Calculated properties

DFT-LDA predicts that SnBi2P2I2 (R3m) (at 3 GPa) has a volume of 26.5 A^3/atom. r2SCAN meta-GGA gives CsSnI$_2$Br perovskite (No. 123) (P4/mmm order) a volume of 45.3 A^3/atom. SevenNet-0 (machine-learned potential) predicts that wurtzite GaN (P63mc) (+3.6% biaxial strain in the (0001) plane) has a volume of 12.3 A^3/atom. In experiments on unstrained GaN (P63mc), the volume is 11.52 Å³/atom (diffraction). r2SCAN meta-GGA gives CeHf3Si4 (Pm) (+1% uniaxial strain along [100]) a volume of 18.4 A^3/atom. MACE-MPA-0+D3(BJ) (machine-learned potential) predicts that ordered SnS$_{1.25}$Se$_{0.75}$ (No. 8) (at 1 GPa) has a volume of 22.8 A^3/atom. PBE+U gives Gd$_3$CoAu$_2$Cu$_3$ (No. 148) a volume of 19.8 A^3/atom. DFT (PBE) gives Al2PAs (P3m1) a volume of 22.2 A^3/atom. DFT (PBEsol) gives ordered Mg$_{0.5}$Zn$_{0.5}$Cu$_3$ (No. 123) (+1.6% biaxial strain in the (110) plane) a volume of 12.6 A^3/atom. DFT (PBEsol) predicts that Pt$_3$PdSi$_4$ (No. 6) (+2.4% biaxial strain in the (100) plane) has a volume of 15.2 A^3/atom. DFT (PBEsol) gives ordered InAs$_{0.25}$Sb$_{0.75}$ (No. 156) a volume of 33.0 A^3/atom. r2SCAN meta-GGA predicts that C15 ErAl$_2$ has a volume of 19.6 A^3/atom. r2SCAN meta-GGA predicts that KNaFeF$_4$ (No. 107) has a volume of 14.8 A^3/atom.